crystal, symmetry, system, experimental value, theory, remark, result
cubic MoC, Fm-3m, -, -, PET-MAD-S 1.6 (machine-learned potential), -, atomic volume 10.4 Å³ per atom
α-Si3N4, -, uniaxial strain ∥ [11-20]: +1.6%, "unstrained Si3N4 (P31c): optical gap = 5.6 eV (powder, diffuse reflectance edge)", PBE0@PBE, -, calculated minimum direct band gap 6.679 eV
hexagonal CuNa2LiSe2, P-6m2, -0.5% (0001) biaxial strain, -, SevenNet-l3i5 (machine-learned potential), -, lowest q = 0 optical phonon frequency ν_opt (minus sign if imaginary) 53.03 cm-1
tetragonal Ge5SiN8, I-4, -2.4% (001) biaxial strain, -, DFT-PBEsol, doubtful, hole effective mass (harmonic mean over directions) 1.520 m0